Simulation summary

1. TaMg (space group Pm-3m): EAM (force field) (remark: without LO-TO splitting) highest-frequency Γ mode without LO–TO splitting 319 cm⁻¹
2. TiW (space group Pm-3m): GGA-PBEsol (remark: without LO-TO splitting) highest-frequency Γ mode without LO–TO splitting 249 cm⁻¹
3. ordered In0.5Ga0.5S (space group P-6m2): PET-OMAD-S+D3(BJ) (machine-learned potential) (remark: without LO-TO splitting) highest-frequency Γ mode without LO–TO splitting 338 cm⁻¹
4. beta-LiPb (space group Pm-3m): GGA-PBEsol (remark: without LO-TO splitting) highest-frequency Γ mode without LO–TO splitting 258 cm⁻¹
5. Be12Pt (space group I4/mmm), +0.75% strain applied along the [001] axis: GGA-PBE (remark: without LO-TO splitting) highest-frequency Γ mode without LO–TO splitting 830 cm⁻¹
6. wurtzite BP: BLYP (remark: without LO-TO splitting) highest-frequency Γ mode without LO–TO splitting 771 cm⁻¹; vs observed: BP (zinc blende, F-43m): highest zone-centre phonon 794 cm⁻¹ (300 K, Raman scattering)
7. Ga3Al4P4As3 (space group R3m): GFN1-xTB (tight binding) (remark: without LO-TO splitting) highest-frequency Γ mode without LO–TO splitting 414 cm⁻¹
8. In6Al2N7As (space group Cm): PET-OMAD-S (machine-learned potential) (remark: without LO-TO splitting) highest-frequency Γ mode without LO–TO splitting 719 cm⁻¹
9. TaRhCo2 (space group P4/mmm), +0.75% biaxial strain in the (100) plane: GGA-PBEsol (remark: without LO-TO splitting) highest-frequency Γ mode without LO–TO splitting 253 cm⁻¹
10. HfNbO4 (space group Pmn21): MACE-MPA-0 (machine-learned potential) (remark: without LO-TO splitting) highest-frequency Γ mode without LO–TO splitting 668 cm⁻¹
11. Sn2ZrTiO6 (space group P4mm): GGA-PBE (remark: without LO-TO splitting) highest-frequency Γ mode without LO–TO splitting 784 cm⁻¹
12. ordered Al0.25Ga0.75P (space group P-43m), -1.5% isotropic strain within the (001) plane: PET-OMAD-S (machine-learned potential) (remark: without LO-TO splitting) highest-frequency Γ mode without LO–TO splitting 431 cm⁻¹
13. CuAu-type CuInTe2: PET-OMat-S (machine-learned potential) (remark: without LO-TO splitting) highest-frequency Γ mode without LO–TO splitting 169 cm⁻¹
14. LiNO2 (space group Imm2): GGA-PBEsol (remark: without LO-TO splitting) highest-frequency Γ mode without LO–TO splitting 1359 cm⁻¹
15. B2 RuAl (space group Pm-3m), +2.4% biaxial strain in the (001) plane: LDA (remark: without LO-TO splitting) highest-frequency Γ mode without LO–TO splitting 312 cm⁻¹
16. Cu2ScGaO4 (space group P-3m1): LDA (remark: without LO-TO splitting) highest-frequency Γ mode without LO–TO splitting 766 cm⁻¹